{"compound": "In4AlAs5", "space_group": "R3m", "system": "on the lattice of In4AlP5", "method": "PBE", "mean distance to the nearest neighbour [Å]": 2.518, "mean distance from the As site to its 4 nearest neighbours [Å]": 2.542}
{"compound": "LiO8", "space_group": "C2/m", "system": "+2% biaxial strain in the (001) plane, other dimensions held", "method": "PBE+D3(BJ)", "mean distance to the nearest neighbour [Å]": 1.349, "shortest distance from O to its first shell of neighbours [Å]": 1.245, "longest distance from O to its first shell of neighbours [Å]": 1.260}
{"compound": "B-Ta2O5", "method": "PBE", "remark": "doubtful", "mean distance to the nearest neighbour [Å]": 1.910, "lattice constant a [Å]": 12.95, "lab value": "a = 12.785, b = 4.854, c = 5.528 Å (X-ray powder diffraction, on the paper's own axes)"}
{"compound": "TiMoGe2Si2", "space_group": "C2", "system": "(100) plane strained biaxially by +2.4%, remaining dimensions unchanged", "method": "PBEsol", "mean distance to the nearest neighbour [Å]": 2.586, "shortest distance from Ti to its first shell of neighbours [Å]": 2.613, "longest distance from Ti to its first shell of neighbours [Å]": 3.332}
{"compound": "NaScI4", "system": "sheet", "method": "PBEsol", "mean distance to the nearest neighbour [Å]": 2.902, "height between the outermost atoms [Å]": 3.373, "lattice constant a [Å]": 4.192, "lattice constant b [Å]": 7.717, "mean distance from the Sc site to its 6 nearest neighbours [Å]": 2.885}
{"compound": "PtCu3Al8", "space_group": "C222", "system": "(100) plane strained biaxially by -3%, remaining dimensions unchanged", "method": "PBEsol", "mean distance to the nearest neighbour [Å]": 2.489, "shortest distance from Cu to its first shell of neighbours [Å]": 2.454, "longest distance from Cu to its first shell of neighbours [Å]": 2.555}
{"compound": "Zr2TiPdSi4", "space_group": "Pm", "system": "(010) plane strained biaxially by +2.4%, remaining dimensions unchanged", "method": "r2SCAN", "mean distance to the nearest neighbour [Å]": 2.534, "shortest distance from Zr to its first shell of neighbours [Å]": 2.713, "longest distance from Zr to its first shell of neighbours [Å]": 3.054}
{"compound": "ordered Hf0.5Zr0.5MoC2", "space_group": "C2/m", "system": "(001) plane strained biaxially by -2.4%, remaining dimensions unchanged", "method": "PBEsol", "mean distance to the nearest neighbour [Å]": 2.165, "shortest distance from Mo to its first shell of neighbours [Å]": 2.142, "longest distance from Mo to its first shell of neighbours [Å]": 2.235}
{"compound": "InAl2As3", "space_group": "C222", "system": "+1.6% uniaxial strain along [010], other dimensions held", "method": "PBEsol", "mean distance to the nearest neighbour [Å]": 2.504, "shortest distance from Al to its first shell of neighbours [Å]": 2.478, "longest distance from Al to its first shell of neighbours [Å]": 2.497}
{"compound": "PdPTe", "space_group": "Cm", "system": "[100] axis strained by +2%, remaining dimensions unchanged", "method": "LDA", "mean distance to the nearest neighbour [Å]": 2.476, "shortest distance from Te to its first shell of neighbours [Å]": 2.640, "longest distance from Te to its first shell of neighbours [Å]": 2.795}
{"compound": "BaSrP4O12", "space_group": "P2/m", "system": "+0.75% shear strain between [100] and [010]", "method": "PBEsol", "mean distance to the nearest neighbour [Å]": 1.811, "shortest distance from Sr to its first shell of neighbours [Å]": 2.532, "longest distance from Sr to its first shell of neighbours [Å]": 2.556}
{"compound": "In2GeSiO7", "space_group": "Cm", "system": "(001) plane strained biaxially by +3%, remaining dimensions unchanged", "method": "r2SCAN", "mean distance to the nearest neighbour [Å]": 1.779, "shortest distance from O to its first shell of neighbours [Å]": 1.623, "longest distance from O to its first shell of neighbours [Å]": 1.769}